Simulation summary

1. NaBa2Ta3O9 (P-3m1): r2SCAN+rVV10 atomic volume 13.2 Å³ per atom
2. ZrCu6Si2 (P4/mmm): r2SCAN+rVV10 atomic volume 12.9 Å³ per atom
3. Ba(IO3)2·H2O (C2/c): r2SCAN+rVV10 atomic volume 14.5 Å³ per atom [measured: volume 14.91 Å³/atom (diffraction)]
4. Tm13In2 (C2/m): DFT (r2SCAN) (remark: 4f moments left out; the magnetic order is undecided) maximum local moment m_max 0.21 Bohr magnetons, saturation magnetization 0.00 T, abs((N_↑ − N_↓)/(N_↑ + N_↓)) at EF 0.00 %, E(lowest non-FM order) − E(FM) -4 meV per magnetic atom
5. RuBe4Zn (111) surface (F-43m), slab: large: DFT (r2SCAN) ΔE_ads(CO) at the r²SCAN level -2.122 eV
6. zirconium trisulfide (P2_1/m): r2SCAN+D4 total magnetic moment per atom 0.00 Bohr magnetons per atom
7. MnCo8 (301) surface (I4/mmm): DFT (r2SCAN) work function Φ 4.87 eV
8. Ag3BiTe3 (R-3): hybrid DFT (HSE06) calculated Eg^dir 1.39 eV
9. TiWNi6 (P4/mmm): DFT (r2SCAN) bulk modulus B 232 GPa
10. La3In4Ge (I4/mcm): r2SCAN+rVV10 volumetric mass density 6.98 g cm⁻³, energy above the convex hull of competing phases 12 meV/atom, E_coh per atom 4.16 eV/atom, density of states at the Fermi level 0.70 per eV per atom
11. AgAuTe4 (P2/c), (010) surface: the study of adsorption in BEEF-vdW (on RPBE's structures) standard deviation of the hydrogen adsorption energy over the BEEF-vdW ensemble 0.12 eV, standard deviation of the sulfur adsorption energy over the BEEF-vdW ensemble 0.13 eV, BEEF-vdW ensemble standard deviation of E_ads(H) − E_ads(S) 0.10 eV
12. YCoSi2 (100) surface (Cmcm), spin-paired calculation: DFT (r2SCAN) work function Φ 4.20 eV
13. Y2AlTe (Cmcm): r2SCAN, harmonic r2SCAN-calculated lowest optical vibrational frequency at Γ (minus sign for imaginary modes) 56 cm⁻¹, r2SCAN frequency of the highest-lying Γ phonon before the LO-TO correction 305 cm⁻¹, lowest phonon frequency at cell-doubling wave vectors from r2SCAN (negative values denote imaginary modes) 33 cm⁻¹, largest imaginary phonon frequency (r2SCAN, given as negative, 0 if none) 0 cm⁻¹, maximum phonon frequency (r2SCAN) 306 cm⁻¹, mode-averaged phonon frequency ω_avg from the r2SCAN meta-GGA 149 cm⁻¹
14. BiPdS (210) surface (P2_13): DFT (r2SCAN) work function Φ 4.62 eV
15. Ga4Sb2O9 (010) surface (Pbam): DFT (r2SCAN) anion-site hydrogen adsorption energy ΔE_ads 0.99 eV
16. Ca7Ni12VO32 (P1): r2SCAN+U (remark: the magnetic order is undecided) maximum local moment m_max 0.94 Bohr magnetons, saturation magnetization 0.06 T, E(lowest non-FM order) − E(FM) 0.0 meV per magnetic atom